Calculated properties

Formula & Symmetry & System & Functional & Remark & Polycrystalline longitudinal elastic wave velocity v$_l$ [km s⁻¹] & Speed of sound (shear waves, polycrystal) [km s⁻¹] & Elastic Debye temperature θ$_D$ [K] & expt. \\
\hline
monteponite (CdO) & - & - & PET-OMat-S (machine-learned potential) & - & 4.794 & 2.330 & 325.8 & Debye temperature 255 K (NaCl structure, diffraction, divalent-ion scattering factors, X-ray Debye-Waller factors) \\
cubic Li-Co-Sn compound LiCo$_2$Sn & Fm$\bar{3}$m & - & MACE-MPA-0 (machine-learned potential) & - & 4.746 & 2.612 & 366.5 & - \\
VFeBi & F-43m & - & PET-OMat-S (machine-learned potential) & - & 4.215 & 1.593 & 207.4 & - \\
L12 NiAu$_3$ & - & - & EAM (force field) & - & 3.534 & 1.497 & 201.7 & - \\
fcc Rh & - & - & CHGNet 0.3.0 (machine-learned potential) & - & 5.008 & 2.158 & 299.5 & longitudinal speed of sound 6.19 km/s (fcc, 293 K), transverse speed of sound 3465 m/s (polycrystal, 293 K), Debye temperature 480 K (0 K) \\
cubic copper aluminum selenide (CuAl$_2$Se$_4$) & Fd$\bar{3}$m & - & DFT-PBEsol & - & 4.694 & 2.233 & 274.6 & - \\
cubic Mn-Zn compound MnZn$_3$ & Pm$\bar{3}$m & - & SevenNet-0 (machine-learned potential) & not the ground state & 3.592 & 1.579 & 221.2 & - \\
cubic Mg$_2$Ge & - & - & PET-OMat-S (machine-learned potential) & - & 5.730 & 3.482 & 409.0 & Debye temperature 492 K (from elastic constants measured by sound velocities at 80-300 K) \\
cubic zirconium carbide (ZrC) & Fm$\bar{3}$m & same cell size and shape as NbC & MACE-MPA-0 (machine-learned potential) & - & 9.472 & 5.268 & 775.9 & unstrained ZrC (NaCl type, Fm-3m): Debye temperature 690 K (from elastic constants) \\
antiperovskite Co$_3$GaN & - & - & PET-OMat-S (machine-learned potential) & - & 6.038 & 3.200 & 485.6 & - \\
cubic strontium hafnium selenide (SrHfSe$_3$) & Pm$\bar{3}$m & - & MACE-MPA-0 (machine-learned potential) & - & 4.078 & 2.112 & 231.7 & - \\
cubic perovskite PbSnO$_3$ & - & - & CHGNet 0.3.0 (machine-learned potential) & - & 4.881 & 2.507 & 346.5 & - \\
rocksalt InSe & - & - & PET-MAD-S 1.6 (machine-learned potential) & - & 3.570 & 1.857 & 210.8 & InSe (hexagonal): Debye temperature 190 K \\
orthorhombic Al$_4$PAs$_2$Sb & Pmm2 & - & DFT-PBEsol & - & 5.773 & 3.234 & 373.1 & - \\
cubic tin zirconium oxide (SnZrO$_3$) & Pm$\bar{3}$m & - & MACE-MPA-0 (machine-learned potential) & - & 6.364 & 3.155 & 430.5 & - \\
wurtzite SiGe & P63mc & - & GFN1-xTB (tight binding) & - & 5.910 & 3.238 & 377.1 & - \\